First-principles data

At the rVV10 level, boron incorporated on the carbon sublattice (site 5 of 5) in Sn6C5Ge in P3m1 (1 in 15) shows an energy of substitution of -0.95 eV.
According to TPSS, BaTiS3 (barium titanium sulfide) in Pm-3m has a theoretical VBM–CBM gap of 0.00 eV. Measurements on BaTiS3 (hexagonal room-temperature phase, P63cm) find a band gap of 0.3 eV (300 K, scanning tunnelling spectroscopy).
According to PBE0@PBE, BPS4 (boron thiophosphate) in I-4 has a theoretical VBM–CBM gap of 4.22 eV. Measurements on BPS4 (alloy, Ibam) find a band gap of 3.3 eV (UV-vis-NIR spectroscopy).
According to DFT-LDA, a sheet of Zr2TiSSe5 in Cm (1 layer) (remark: doubtful) has a work function of 5.59 eV.